DFT results

Task: estimate the LDA result for ScZn$_2$SbO$_6$ [R3] (uniaxially strained by +1.2% along [0001]).
Answer: volume per atom 10.9 Å³/atom

Q: What does r²SCAN give for Sr$_4$IrAu [P4/mmm]?
A: The volume per atom is 33.9 Å³/atom.

Q: What does HSE06 give for Sn3GeSi2 [P-1]?
A: The volume per atom is 27.3 Å³/atom.

Q: What does GGA-PBEsol give for NaHf$_2$N$_3$ [P$\bar{3}$m1]?
A: The volume per atom is 12.4 Å³/atom.

Q: What does HSE12 give for 3R-silver aluminate (at 6 GPa)?
A: The volume per atom is 10.6 Å³/atom.
In experiments on AgAlO2 (P63/mmc) at ambient pressure, the volume is 11.09 Å³/atom (diffraction).

Task: estimate the r²SCAN result for In$_4$GaP$_2$Sb$_3$ [R3m] (-2% biaxial strain parallel to (0001)).
Answer: volume per atom 29.2 Å³/atom

Task: estimate the HSE06 result for Gd3AlC [Pm-3m].
Answer: volume per atom 24.3 Å³/atom

Q: What does LDA give for Nb$_3$Co [Fm$\bar{3}$m]?
A: The volume per atom is 15.2 Å³/atom.

Q: What does HSE06 give for MgZr$_3$Pt$_2$AgAl$_2$ [Amm2]?
A: The volume per atom is 18.4 Å³/atom.

Q: What does BLYP give for Cs3PS3 [R3m] (-1.5% uniaxial strain along [1-100]) (remark: doubtful: it relaxed to a cell whose proportions differ from the given one's by over 8%)?
A: The volume per atom is 40.1 Å³/atom.

Q: What does GGA-PBEsol give for NiSbAs [P2$_1$/c]?
A: The volume per atom is 18.2 Å³/atom.

Task: estimate the LDA result for Ca$_2$MgPd$_2$ [Immm] (+2.4% biaxial strain parallel to (001)).
Answer: volume per atom 21.6 Å³/atom

Q: What does MACE-MPA-0+D3(BJ) (machine-learned potential) give for tungstenite (tungsten disulfide) [P6$_3$/mmc]?
A: The volume per atom is 17.9 Å³/atom.
When WS2 (P63/mmc) is measured, the volume is 17.68 Å³/atom (diffraction).

Task: estimate the BEEF-vdW result for Sr2AgAs [Fm-3m].
Answer: volume per atom 29.3 Å³/atom

Task: estimate the HSE06 result for Nb4B2SnGe [P-6m2].
Answer: volume per atom 15.5 Å³/atom

Task: estimate the AM05 result for Li$_2$BaCaBi$_2$ [P$\bar{3}$m1].
Answer: volume per atom 28.8 Å³/atom

Q: What does GGA-PBEsol give for β-MoB2 [R-3m]?
A: The volume per atom is 9.0 Å³/atom.
In the lab, MoB2 (P6/mmm) shows a volume of 8.36 Å³/atom (diffraction).

Task: estimate the r²SCAN result for HfTaCoNi [Amm2].
Answer: volume per atom 14.9 Å³/atom

Q: What does r²SCAN give for Zr2RuZn2 [I4/mmm]?
A: The volume per atom is 17.4 Å³/atom.

Task: estimate the r²SCAN result for CdZn$_3$SeTe$_3$ [R3m].
Answer: volume per atom 28.6 Å³/atom

Q: What does r²SCAN give for In3Ga2AsP4 [Imm2]?
A: The volume per atom is 24.0 Å³/atom.

Q: What does r2SCAN-L give for Pd4CuGaAs [P4/mmm]?
A: The volume per atom is 15.4 Å³/atom.

Task: estimate the GGA-PBEsol result for ZnTe [F-43m].
Answer: volume per atom 27.9 Å³/atom
Experiment gives ZnTe (F-43m) a volume of 28.22 Å³/atom (diffraction).

Q: What does PBEsol+D3(BJ) give for SrCa3Sn2O8 [Pm]?
A: The volume per atom is 13.1 Å³/atom.